DFT results

Experimentally, KO3Cl (P21/m) has a volume of 17.05 Å³/atom (diffraction). When KO₃Cl phase II is calculated with r2SCAN+D4, the average volume per atom is 16 Å3/atom.
When Sr₃Ru₂SnO₉ (P4/mmm) (+2% biaxial strain in the (110) plane) is calculated with DFT (PBE), the average volume per atom is 13 Å3/atom.
We ran WC on Ga₃PAs₂ (Pmn2₁) and found that its average volume per atom is 22 Å3/atom.
As measured, CuInO2 (R-3m) has a volume of 13.60 Å³/atom (diffraction). When delafossite CuInO2 (R-3m) is calculated with LDA+U, the average volume per atom is 13 Å3/atom.